DFT results

Formula  Symmetry  Case  measured  Method  Remark  Result
KMnCl3  Pm-3m  at 1 GPa  -  r²SCAN  -  net spin moment 0.00 μB/atom
GaNiZr4  P4/mcc, no. 124  6 GPa  -  LDA  -  mean density of states in a window of roughly ±0.4 eV centred on E_F 1.207 states/eV per atom
Hf6CN5  C2/m, no. 12  uniaxial [010] strain of -2.4%  -  GGA-PBEsol  -  longest Hf–neighbour distance in the first coordination sphere 2.288 angstrom; average transverse strain 0.637 %
Fe3NbTe4  P-43m, no. 215  -  -  GGA-PBEsol  -  calculated density 6.535 g/cm3; mean nearest-neighbour (NN) spacing 2.606 angstrom; a-axis lattice constant 5.807 angstrom; mean distance between the iron site and the 6 closest atoms 2.695 angstrom
Ga4ZnPd3Sr2  P-4m2, no. 115  -  -  HSE  -  average volume per atom 20.4 Å³ per atom
PbH4  I-43m, no. 217  -  -  rev-vdW-DF2  doubtful  orientationally averaged effective hole mass (harmonic average) 0.826 m_0
RbKZnSe  F-43m  -  -  r²SCAN  -  E_form -0.65 eV per atom
Ba3NiO4  R-3c  -  -  SOGGA11-X  -  largest on-site spin moment 1.573 μ_B
MgSr2H6  P-3m1, no. 164  uniaxial [11-20] strain of +2%  -  mBEEF  -  energy relative to the unstrained structure 1.100 meV atom⁻¹; longitudinal stress in uniaxial tension (+) or compression (−) 1.560 GPa
MgGeTe2  P4/mmm, no. 123  -  -  GGA-PBEsol  -  E_form -0.46 eV per atom
Ni3Pd3Co4  P3m1, no. 156  uniaxial [11-20] strain of -1%  -  EAM (force field)  -  energy relative to the unstrained structure 0.642 meV atom⁻¹; longitudinal stress in uniaxial tension (+) or compression (−) -1.701 GPa
MoFeCa2O6  P4/mmm, no. 123  -  MoFeCa2O6 (B-site ordered monoclinic double perovskite, P21/c): saturation moment per atom = 0.36 μB (ceramic, 5 K, SQUID magnetometry)  GGA-PBEsol  doubtful  net spin moment 0.28 μB/atom